DFT results

cuprite Cu2O, external pressure of 12 GPa by r²SCAN => volume 11.9 Å3/atom; vs experiment: Cu2O (Pn-3m) at ambient pressure: volume 12.96 Å³/atom (diffraction)
rock-salt ScAs (Fm-3m) by GGA-PBEsol => D(E) averaged from about 0.2 eV below to about 0.2 eV above EF 0.138 states/eV per atom, isotropically averaged Drude plasma energy 3.131 eV, direction-averaged ρλ 37.40 10⁻¹⁶ Ω m²